Calculated properties

MACE-MPA-0 (machine-learned potential) gives Cd2MnSiO6 (Fm-3m, no. 225) (remark: not the ground state; without LO-TO splitting) a highest Γ-point phonon frequency of 752 cm-1.
PET-OMat-S (machine-learned potential) gives ordered In0.5Ga0.5P (Cm, no. 8) (uniaxially strained by -0.75% along [100]) a strain energy per atom of 0.388 meV atom⁻¹ and a uniaxial tensile stress (negative in compression) of -0.732 GPa.
DFT (r2SCAN) gives Ta2TiCN2 (Pm, no. 6) a volumetric mass density of 11.01 g/cm^3, an average nearest-neighbour interatomic distance of 2.086 angstrom, a lattice parameter along the a axis of 5.083 angstrom, a unit-cell edge length b of 2.904 angstrom, a c of 5.250 angstrom and a lattice angle β of the conventional cell of 118.9 °.
DFT (PBEsol) predicts that TaNbN (P4/nmm) (+2% biaxial strain in the (110) plane) has a lattice parameter along the a axis of 3.131 angstrom, a c of 8.069 angstrom, a volumetric mass density of 12.09 g/cm^3, an average nearest-neighbour interatomic distance of 2.210 angstrom, a shortest bond length from Nb to its first coordination sphere of 2.238 angstrom and a d_max from Nb to its first coordination shell of 2.238 angstrom.
DFT (PBE) predicts that CaFeOS (Cmc21) has a formation energy per atom of -1.64 eV per atom.
DFT (PBEsol) predicts that Al3SbAs2O12 (C2, no. 5) (remark: doubtful) has a harmonic mean of the directional hole effective masses of 4.155 m₀.
DFT (PBE) gives Fe3Pd2 (P4/mmm, no. 123) a volumetric mass density of 9.389 g/cm^3, an average nearest-neighbour interatomic distance of 2.618 angstrom, a lattice parameter along the a axis of 2.739 angstrom, a c of 17.93 angstrom and an average of the 12 shortest interatomic distances from the Pd site of 2.702 angstrom.
DFT (PBEsol) predicts that RhCo (R-3m, no. 166) has a volume per atom of 12.3 Å^3/atom.
RPBE gives ordered Hf0.4Ti0.6N (R-3m, no. 166) (-1% isotropic strain within the (0001) plane) a N(E) within ~0.2 eV of EF of 0.385 states/eV per atom.
hybrid DFT (HSE06) predicts that BaTiO3 (P4mm, no. 99) (fixed PbTiO3 cell) has a computed direct band gap of 4.237 eV. Experiment gives unstrained BaTiO3 (tetragonal, P4mm) a smallest direct gap of 3.13 eV (single crystal, 298 K, from k^2 extrapolation, optical absorption edge).
DFT (LDA) predicts that ZnBAlS4 (I-4) has a formation energy per atom of -0.87 eV per atom.
DFT (PBEsol) predicts that simple cubic Si has a volume per atom of 15.8 Å^3/atom. Experimentally, Si (Fd-3m) has a volume of 20.02 Å³/atom (diffraction).
HSE06@PBE predicts that GaAlAsSb (Pmm2) (remark: doubtful: the step to a band edge, which was taken from another method's bands, may not hold here) has a computed band gap of 0.70 eV.
DFT (r2SCAN) gives Na2BiNbO6 (R-3, no. 148) (under 2 GPa pressure) a harmonic mean of the directional hole effective masses of 3.865 m₀.
DFT (PBEsol) gives a nanosheet of CdF2 (remark: without LO-TO splitting) a highest Γ-point phonon frequency of 329 cm-1.
DFT (PBEsol) predicts that Ga2NP (P3m1, no. 156) (under 5 GPa pressure) has a volume per atom of 14.9 Å^3/atom.
DFT (r2SCAN) gives RuNi3Si4 (R3, no. 146) a formation energy per atom of -0.50 eV per atom.
DFT (PBEsol) gives Bi2RuFeO6 (R3) (+0.8% uniaxial strain along [0001]) a magnetic moment of 0.39 μB/atom.
DFT (PBEsol) predicts that TiAl2 (Cmmm, no. 65) has a volume per atom of 15.6 Å^3/atom. Measurements on TiAl2 (Cmmm) find a volume of 16.09 Å³/atom (diffraction).
DFT (PBE) predicts that LiCo3C (Pm-3m, no. 221) (fixed ScCo3C cell) has an average nearest-neighbour interatomic distance of 2.059 angstrom and an average of the 12 shortest interatomic distances from the Li site of 2.689 angstrom.
HSE06@PBE predicts that Cd5ZnS5Se (P3m1) has a computed direct band gap of 1.545 eV.
SevenNet-0 (machine-learned potential) predicts that Pd2Ni2GeSi3 (Pm, no. 6) (remark: doubtful: it relaxed to a cell whose proportions differ from the given one's by over 8%) has a bulk modulus B0 of 150 GPa.
PET-OMat-S (machine-learned potential) gives ordered Ta1.6Nb0.4C (C2/m, no. 12) a bulk modulus B0 of 228 GPa.
LDA+U predicts that BaMnO3 (P63mc, no. 186) (remark: not the ground state; doubtful: it includes the strain energy of another functional's geometry) has a relative energy vs. the P63cm polymorph of 1.100 meV atom⁻¹.
DFT (LDA) gives ordered GeSe0.5Te0.5 (Pmn21, no. 31) ([001]–[010] shear strain: +3.38%) a me* of 0.31 m₀.
HSE06@PBE predicts that In2AlGaO6 (R3, no. 146) (under 3 GPa pressure) has a computed band gap of 3.87 eV.
DFT (PBE) predicts that Sr2ZnMoO6 (Fm-3m) (+2% uniaxial strain along [001], other dimensions held) has a computed band gap of 2.10 eV. In experiments on unstrained Sr2ZnMoO6 (I4/m), the band gap is 2.7 eV (powder, diffuse reflectance).
DFT (PBEsol) predicts that Mn2OS (P21/m, no. 11) (-2.4% isotropic strain within the (100) plane) has a volume per atom of 12.8 Å^3/atom.
DFT (PBEsol) gives AuCuSn2 (P-3m1) (+3% biaxial strain in the (0001) plane) a volume per atom of 21.3 Å^3/atom.
PET-OMat-S (machine-learned potential) predicts that ScBN2 (P-6m2) has a formation energy per atom of -0.15 eV per atom.
DFT (PBEsol) gives Ba3SrTe4 (Pm-3m) (+2% uniaxial strain along [110]) a harmonic mean of the directional hole effective masses of 0.355 m₀, a strain energy per atom of 1.840 meV atom⁻¹ and a uniaxial tensile stress (negative in compression) of 0.731 GPa.
DFT (PBE) gives BaCaZr2O6 (P4/mmm, no. 123) (remark: doubtful) a harmonic mean of the directional hole effective masses of 1.367 m₀.